{"compound": "orthorhombic LiLuO2", "space_group": "Pnnm", "method": "HSE06 hybrid DFT", "volume [Å^3/atom]": 11.5}
{"compound": "monoclinic LuBO3", "space_group": "P2_1/m", "experiment": "LuBO3 (R-3c): volume 11.31 Å³/atom (diffraction)", "method": "r2SCANh", "volume [Å^3/atom]": 10.7}
{"compound": "trigonal Na2Ba2V3F12", "space_group": "P-3", "method": "r2SCAN+U", "volume [Å^3/atom]": 14.7}
{"compound": "hexagonal Zr2AgAl3", "space_group": "P6_3/mmc", "method": "r2SCAN meta-GGA", "volume [Å^3/atom]": 17.9}